Calculated properties

RbNaAg2Se2 [P-3m1]
functional: DFT (r2SCAN)
volume per atom: 25.6 Å^3/atom

A15 Nb3Au
functional: r²SCAN+rVV10
volume per atom: 17.6 Å^3/atom
observed: volume 17.56 Å³/atom (diffraction)

Mg4SnC2Sb [No. 187]
functional: DFT-PBEsol
volume per atom: 17.8 Å^3/atom

Cs2KOI [No. 123]
functional: DFT (r2SCAN)
volume per atom: 37.6 Å^3/atom

BaSr2GaO [P4/mmm]
functional: hybrid DFT (HSE06)
volume per atom: 28.7 Å^3/atom

strontium carbonate [No. 12]
functional: r²SCAN+D3(BJ)
volume per atom: 13.4 Å^3/atom
observed: SrCO3 (Pnma): volume 12.95 Å³/atom (diffraction)

Pd2Cd3 [No. 164]
functional: hybrid DFT (HSE06)
volume per atom: 20.0 Å^3/atom

Fe4As3PTe4 [No. 1]
functional: hybrid DFT (HSE06)
volume per atom: 17.3 Å^3/atom

V5Pd [No. 65], at 4.5 GPa
functional: MS-PBEl
volume per atom: 13.2 Å^3/atom

L12 ZrPt3, -1.5% biaxial strain in the (001) plane
functional: DFT (LDA)
volume per atom: 15.3 Å^3/atom
observed: unstrained ZrPt3 (Pm-3m): volume 15.88 Å³/atom (diffraction)

FrCs3CuBr3 [No. 38]
functional: DFT (r2SCAN)
volume per atom: 49.9 Å^3/atom

BeZnPb2P2As2 [No. 1]
functional: PET-MAD-S 1.6 (machine-learned potential)
volume per atom: 23.7 Å^3/atom

Ca3PbS4 [No. 123], at 8 GPa
functional: DFT (r2SCAN)
volume per atom: 21.7 Å^3/atom

CsHg4P2As [No. 123]
functional: SG4
volume per atom: 26.0 Å^3/atom

MgCaTe2 [P4/mmm]
functional: DFT (LDA)
volume per atom: 28.2 Å^3/atom

NbAuAl [Cmcm]
functional: MACE-MPA-0 (machine-learned potential)
volume per atom: 16.8 Å^3/atom